compound & symmetry & system & theory & remark & result & expt. \\
\hline
CaCd$_3$Se$_2$Te$_2$ & P3m1, no. 156 & - & r²SCAN & doubtful: the cell is unstable against strain in DFT & single-crystal elastic constant C11 52.98 GPa; single-crystal elastic constant C12 32.59 GPa; single-crystal elastic constant C13 29.63 GPa; single-crystal elastic constant C33 69.80 GPa; single-crystal elastic constant C44 -10.57 GPa & - \\
Ga$_2$B$_3$NAs$_4$ & R3m, no. 160 & - & GGA-PBEsol & - & cell volume per atom 15 Å³ per atom & - \\
ZnHgSSe & P3m1, no. 156 & -1.5% (10$\bar{1}$0) biaxial strain & GGA-PBEsol & doubtful: the gap is so narrow that the bands may be inverted & direction-averaged hole mass m$_h$ (harmonic mean) 0.111 m_0 & - \\
Fe$_2$WCSn & P4/mmm, no. 123 & +2% (001) biaxial strain & GGA-PBEsol & - & cell volume per atom 13 Å³ per atom & - \\
HfTaGe & P4/nmm, no. 129 & at 7.5 gigapascals & LAK & - & density of states within about 0.2 eV of the Fermi energy 0.310 states/eV per atom & - \\
ZrTaAl & P6$_3$/mmc, no. 194 & - & r²SCAN & - & formation energy from the elements -0.3 eV atom⁻¹ & - \\
lanthanum diphosphide & Fm$\bar{3}$m, no. 225 & - & MACE-MPA-0 (machine-learned potential) & - & cell volume per atom 26 Å³ per atom & LaP2 (Cc): volume = 22.77 Å³/atom (diffraction) \\
Fe$_2$NiZnC & P4/mmm, no. 123 & - & GGA-PBEsol & - & formation energy from the elements 0.0 eV atom⁻¹ & - \\
FrCrSe$_2$ & R$\bar{3}$m, no. 166 & - & HSE & - & cell volume per atom 27 Å³ per atom & - \\
Sm$_2$Cu$_2$In & Cmmm, no. 65 & - & MACE-MPA-0 (machine-learned potential) & without LO-TO splitting & highest phonon wavenumber at q = 0 (without LO–TO splitting) 163 cm-1 & - \\
Sc$_4$Mn$_4$PbSi$_3$ & I4mm, no. 107 & ferromagnetic (110) sheets with alternating magnetization & GGA-PBEsol & - & density 5.897 g cm⁻³; ⟨d$_{NN}$⟩ 2.471 Å & - \\
Ca$_2$NiO$_3$F & P4/nmm, no. 129 & - & PET-OMat-S (machine-learned potential) & - & lowest zone-center optical phonon frequency (negative if imaginary) 38.83 cm-1 & - \\
Si$_3$H$_{10}$Cl$_2$N$_2$O$_4$ & P$\bar{1}$, no. 2 & - & TASK & doubtful & direction-averaged hole mass m$_h$ (harmonic mean) 4.774 m_0 & - \\
Sr$_2$GaP$_2$O$_8$F$_2$ & P2$_1$/c, no. 14 & +1.5% (001) biaxial strain & PET-OMAD-S+D3(BJ) (machine-learned potential) & - & cell volume per atom 13 Å³ per atom & - \\
Fe$_5$Ni$_6$Sn & C2/m, no. 12 & - & r2SCAN+rVV10 & - & magnetic moment per atom 1.5 μ_B/atom & - \\
rock-salt GaP & Fm-3m & - & GGA-PBEsol & - & density of states within about 0.2 eV of the Fermi energy 0.522 states/eV per atom; Fermi-surface average of v$_F$ 8.331 10⁵ m/s & - \\
YGa & Cmcm, no. 63 & - & AM05 & - & computed band gap E$_g$ 0.0 eV & - \\
Pb$_4$CdS$_4$Te & I4/m, no. 87 & under uniaxial strain of -0.5% in the [100] direction & MACE-MPA-0 (machine-learned potential) & - & cell volume per atom 28 Å³ per atom & - \\
Cd$_3$MgSe$_4$ & R3m, no. 160 & - & BEEF-vdW & - & cell volume per atom 30 Å³ per atom & - \\
stannite CZGSe & I$\bar{4}$2m, no. 121 & - & TPSSh & - & computed minimum direct energy gap 0.526 eV & Cu2ZnGeSe4 (I-4): band gap = 1.38 eV (powder, diffuse reflectance) \\
TaRuCoGa & F$\bar{4}$3m, no. 216 & +2% (111) biaxial strain & PBEsol+DMFT & - & maximum dynamically screened moment of a d shell in the paramagnetic state 0.590 μ_B; instantaneous d-shell moment (maximum over sites) 1.499 μ_B; quasiparticle mass renormalization 1.803 & - \\
Ti4CoCu8Al3 & P4/mmm & +1.6% biaxial strain in the (001) plane, other dimensions held & HISS & doubtful: the cells may be in different spin or electronic states, so their differences needn't come from the stated change & density of states within about 0.4 eV of the Fermi energy 0.361 states/eV per atom; DOS spin polarization near E$_F$ 8.23 %; largest local spin magnetic moment μ$_{spin}$ 2.385 μ_B & - \\
SrAg$_2$Se$_2$ & C2/c, no. 15 & - & GGA-PBEsol & doubtful: it relaxed to a cell whose proportions differ from the given one's by over 8% & average electron effective mass 0.16 m_0 & - \\
CsRbK$_2$Sr$_4$Bi$_4$ & I4mm, no. 107 & -0.8% (001) biaxial strain & HSE & - & computed minimum direct energy gap 1.239 eV; direction-averaged hole mass m$_h$ (harmonic mean) 0.849 m_0; median of the optical transition energies 3.442 eV & - \\
AuFeClBr$_3$ & P1, no. 1 & - & MACE-MPA-0 (machine-learned potential) & doubtful: it relaxed to a cell whose proportions differ from the given one's by over 8% & formation energy from the elements -0.6 eV atom⁻¹ & - \\
NaAu3MnTe4 & P-43m & - & r²SCAN & - & cell volume per atom 30 Å³ per atom & - \\
Rb2InGaAs2O & Cm & at 1 GPa & DD-RSH-CAM & - & computed minimum direct energy gap 1.945 eV & - \\
potassium pentachlorooxomolybdate(V) & I4mm, no. 107 & under uniaxial strain of -1% in the [100] direction & r²SCAN & - & cell volume per atom 26 Å³ per atom & unstrained K2MoOCl5 (Pnma): volume = 25.21 Å³/atom (diffraction) \\
SrCd$_4$Ge$_3$ & P4/mmm, no. 123 & - & HSE & - & bulk modulus K 51 GPa & - \\
PbSbF$_5$ & Cc, no. 9 & - & HSEsol & - & computed minimum direct energy gap 5.733 eV & - \\
CrFe$_2$Ru & I4/mmm, no. 139 & - & vdW-DF & doubtful & magnetic moment per atom 0.3 μ_B/atom & - \\
C$_7$H$_3$F$_2$Sb & P2$_1$/m, no. 11 & - & rVV10 & without LO-TO splitting & highest phonon wavenumber at q = 0 (without LO–TO splitting) 3170 cm-1 & - \\